NbTiO₄ [P2₁] by MACE-MPA-0 (machine-learned potential) → bulk modulus 194 GPa
Be₃HgS₃Se [P3m1] by r²SCAN → shear modulus (Hill average) 41.64 GPa, Young's modulus (Hill average) 106.3 GPa, elastic constant C11 129.2 GPa, elastic constant C12 48.02 GPa, elastic constant C13 42.46 GPa
Rb4HCl3 [P4/mmm] by PET-MAD-S 1.6 (machine-learned potential) → bulk modulus 15 GPa
TaCrN2 [P-3m1] by SevenNet-l3i5 (machine-learned potential) → energy of formation -0.6 eV/atom
CuAuBi₂S₄ [Pm], (001) biaxial strain, ε = +1.5% by MACE-MPA-0 (machine-learned potential) → volume 24 Å³/atom
Ruddlesden–Popper Ti₂Sr₃O₇ [I4/mmm] by PBE → volume 13 Å³/atom; vs observed: volume = 12.92 Å³/atom (diffraction)
Al₂GaInP₄ [Pm], under uniaxial strain of +0.75% in the [010] direction by HSE06@PBE → calculated smallest direct gap 2.215 eV
HfV4S5Se5 [P3m1] by PBE+D3(BJ) → energy of formation -0.9 eV/atom
Mn₂Sb₂Te₅ [P3̄m1], [112̄0] axis strained by +1.5%, remaining dimensions unchanged by PBE+D3(BJ) → mean distance to the nearest neighbour 2.899 Å, shortest distance from Te to its first shell of neighbours 2.839 Å, longest distance from Te to its first shell of neighbours 3.178 Å
TiCo [Pm3̄m] by revTPSS → density of states within about 0.2 eV of the Fermi level 0.733 states/eV per atom, mean Fermi velocity 3.958 10⁵ m/s, spin polarisation near the Fermi level 65.29 %, largest spin moment on one atom 1.013 μB
SnGeSi₁₄ [P4̄m2] by vdW-DF → calculated band gap 0.5 eV
W₂Se₃Te, ultrathin sheet, +3% in-plane uniaxial strain perpendicular to the shortest lattice vector, other dimensions fixed by HSE06@PBE (remark: doubtful) → ionization energy 5.4 eV
V₃GeN [Cmcm], at 5 gigapascals by PBEsol → volume 11 Å³/atom
SnSi [P21] by PET-OMat-S (machine-learned potential) → elastic Debye temperature 256.2 K
SnCrNaO₄ [Imma] by PBE+U → volume 13 Å³/atom
Si7C4Ge3 [Cm], +3% uniaxial strain along [001] by r²SCAN → density of states within about 0.4 eV of the Fermi level 0.122 states/eV per atom
VPbN₂ [R3̄m] by PET-OMat-S (machine-learned potential) → energy of formation -0.1 eV/atom
tungsten mononitride (WN) [P6₃mc], [0001] axis strained by +2%, remaining dimensions unchanged by LDA → calculated band gap 0.0 eV
AlGa₄As₅ [Cm] by PBE → volume 24 Å³/atom
Zr₂PbBaO₆ [P4/mmm], (001) biaxial strain, ε = -1% by LDA (remark: doubtful) → hole mass (harmonic mean over directions) 1.465 m_e
3C-SiC [F-43m], +0.5% biaxial strain in the (001) plane by EDIP (force field) → lowest optical phonon at the zone centre (negative if imaginary) 1086 cm⁻¹
Mg₂Li [P6₃/mmc], under uniaxial strain of -1% in the [0001] direction by PET-OMat-S (machine-learned potential) → volume 21 Å³/atom
anti-Ruddlesden-Popper Sr₄Sb₂O [I4/mmm] by PBEsol → mean electron mass 0.22 m_e
Zn₅Hg₂CdSe₈ [Pm], lattice fixed to that of CdHg₂Zn₅S₈ by LDA → mean electron mass 0.09 m_e
GaAl2Sb2As [P3m1], +3% biaxial strain in the (10-10) plane, other dimensions held by PBE → energy relative to the unstrained cell 17.24 meV/atom, mean in-plane stress, positive in tension 3.217 GPa
ZrS2, sheet by LDA → electron affinity 5.5 eV
SbBN2 [P-3m1] by rev-vdW-DF2 (remark: without LO-TO splitting) → top optical phonon 734 cm-1
Y6ScAlN8 [C2/m], -2% uniaxial strain along [001] by PBEsol → longest distance from Al to its first shell of neighbours 2.251 Å, mean transverse strain 0.492 %
Sn₇Si [P3m1], (101̄0) biaxial strain, ε = +1.5% by PET-OMAD-S (machine-learned potential) → energy relative to the unstrained cell 3.590 meV/atom, mean in-plane stress, positive in tension 1.145 GPa
indium nitride (InN) [P6₃/mmc] by GFN1-xTB (tight binding) → shear modulus (Hill average) 25.36 GPa, Young's modulus (Hill average) 70.24 GPa, energy relative to the wurtzite structure 363.6 meV/atom, Poisson's ratio (Hill average) 0.385
MoWO₆ [P4/nmm], P4/nmm atomic arrangement with 100% mixed pairs by PET-OMAD-S (machine-learned potential) → volume 14 Å³/atom
aluminum nitride (AlN) [P6₃/mmc], at 1.5 gigapascals by LDA (VWN) → mean electron mass 0.28 m_e